{"formula": "InGaSSe", "sg": "P3m1", "xc": "r2SCAN+D3(BJ)", "calculated band-gap energy [eV]": 1.06}
{"formula": "GaAl3As2SbP", "sg": "Pm", "xc": "DFT-HSE06", "calculated band-gap energy [eV]": 1.29}
{"formula": "Sb₂SeTe₂", "sg": "R-3m", "case": "free-standing 2D crystal, 3 layers", "xc": "HSEsol", "calculated band-gap energy [eV]": 0.58, "expt.": "bulk Sb2SeTe2 (alloy, R-3m): band gap 0.42 eV (98 K, FTIR)"}
{"formula": "ordered In₀.₅Ga₀.₅S", "sg": "R3m", "case": "free-standing 2D crystal, 2 layers", "xc": "HSE06@PBE", "calculated band-gap energy [eV]": 2.25}